Computed values

## Li₅PTe in P4/mmm
WC results
hole conductivity effective mass (directional harmonic mean): 0.465 mₑ

## Ir₇Pt intermetallic in Fmm2
GFN1-xTB (tight binding) results
cell volume per atom: 15.8 Å3/atom

## GaCr₄Te₄Se₄ in F-43m, lattice parameters set to Mo₄GaTe₄Se₄ values
PBEsol+DMFT results
maximum long-time d-shell magnetic moment in the paramagnetic phase: 0.738 μ_B
largest instantaneous d-electron local moment: 2.150 μ_B
ratio of the quasiparticle effective mass to the band mass: 1.774

## Ti₅C₂N₃ in Immm, +3% (001) biaxial strain
DFT (PBEsol) results
D(E) averaged from about 0.2 eV below to about 0.2 eV above EF: 0.355 states/eV per atom
strain energy per atom: 31.72 meV per atom
average in-plane stress (σxx + σyy)/2 (tensile > 0): 17.08 GPa

## Sc3CoCu2 in P4/mmm
DFT (PBEsol) results
net magnetization: 0.03 Bohr magnetons per atom

## orthorhombic TaLaO₄, -1.5% [100] uniaxial strain
DFT (PBEsol) results
cell volume per atom: 13.4 Å3/atom
measured: unstrained TaLaO4 (Cmc21): volume 13.72 Å³/atom (diffraction)

## manganese zinc sulfide MnZnS₂ in P3m1, FM
DFT-LDA results
remark: doubtful: it includes the strain energy of another functional's geometry
ΔHf: -0.51 eV/atom

## GeH3BCl5NSi in P21/m, at 1 GPa
rVV10 results
calculated min. direct gap: 4.751 eV

## Sc4SeS2 in R-3m
rVV10 results
remark: without LO-TO splitting
ω_max(Γ): 322 cm^-1

## UPtGa intermetallic in P-62m
HSE06 hybrid DFT results
cell volume per atom: 19.8 Å3/atom

## thallium barium lead telluride Tl₂BaPb₂Te₄ in C2/m
PET-OMat-S (machine-learned potential) results
cell volume per atom: 39.3 Å3/atom

## MnFeCo3Ni3 in Cccm
DFT (PBEsol) results
cell volume per atom: 10.6 Å3/atom

## KLiNb2S6 in R3, +3% biaxial strain in the (10-10) plane, other dimensions held
GLLB-SC results
calculated VBM–CBM gap: 2.29 eV

## platinum palladium nickel germanide PtPd₂NiGe₄ in Pm
PET-OMat-S (machine-learned potential) results
G_VRH: 44.27 GPa
polycrystalline Young's modulus (Hill): 118.8 GPa
VRH Poisson's ratio: 0.342
isotropic aggregate VP: 4.329 km s⁻¹
speed of sound (shear waves, polycrystal): 2.123 km s⁻¹
elastic Debye temperature θD: 281.7 K

## ScPb2TaO6 in P4/mbm
HSE06 hybrid DFT results
ΔHf: -2.43 eV/atom

## HfTa2W8 in C2/m
r2SCAN meta-GGA results
ΔHf: -0.03 eV/atom

## YMn₂Sn₂ intermetallic in I4/mmm
PET-OMat-S (machine-learned potential) results
remark: not the ground state
cell volume per atom: 21.2 Å3/atom

## VLuNO in P4/mmm
r2SCAN meta-GGA results
remark: doubtful
hole conductivity effective mass (directional harmonic mean): 0.677 mₑ

## WC-type TaC in P-6m2
r2SCAN meta-GGA results
cell volume per atom: 11.5 Å3/atom
measured: TaC (Fm-3m): volume 11.04 Å³/atom (diffraction)

## PtFeCo6 in Cmmm
PET-OMat-S (machine-learned potential) results
bulk modulus: 176 GPa

## magnesium oxide MgO in Pm-3m, under 8 GPa
AFQMC results
cell volume per atom: 8.6 Å3/atom
measured: MgO (Fm-3m) at ambient pressure: volume 9.35 Å³/atom (300 K, diffraction)

## potassium neodymium oxide KNdO₂ in R-3m, +1.5% (10-10) biaxial strain
DFT (PBEsol) results
net magnetization: 0.75 Bohr magnetons per atom

## magnesium copper zinc oxide MgCuZn₂O₄ in I-42m, under 4 GPa
BEEF-vdW results
calculated VBM–CBM gap: 0.00 eV

## Co₃Ni₃Cu intermetallic in Cm
DFT (PBEsol) results
cell volume per atom: 10.5 Å3/atom

## CaIrO3-type Al₂O₃ in Cmcm, under 6 GPa
DSH results
calculated VBM–CBM gap: 8.33 eV
measured: Al2O3 (phase not stated) at ambient pressure: band gap 9.2 eV

## ZrBi₃AgNa₂S₈ in C2/m
WC results
calculated min. direct gap: 1.507 eV

## Pd3Ag2 in P4/mmm, -1% biaxial strain in the (001) plane
HSEsol results
calculated VBM–CBM gap: 0.00 eV

## lead cadmium tin telluride Pb₃CdSnTe₅ in R-3m, R3m atomic arrangement with 14% mixed pairs
DFT (PBEsol) results
ΔHf: -0.33 eV/atom

## Sc2Pt8Bi in P4/mmm
SevenNet-l3i5 (machine-learned potential) results
ΔHf: -0.78 eV/atom

## Ru₂BaSiP in I4mm
OFR2 results
D(E) averaged from about 0.2 eV below to about 0.2 eV above EF: 0.417 states/eV per atom

## vanadium titanium zirconium nitride V₂TiZr₂N₅ in R3m, -0.75% [0001] uniaxial strain
PBEsol+DMFT results
maximum long-time d-shell magnetic moment in the paramagnetic phase: 1.571 μ_B
largest instantaneous d-electron local moment: 2.240 μ_B
ratio of the quasiparticle effective mass to the band mass: 3.131

## BaAg2PbSi in I4mm
rSCAN results
D(E) averaged from about 0.2 eV below to about 0.2 eV above EF: 0.367 states/eV per atom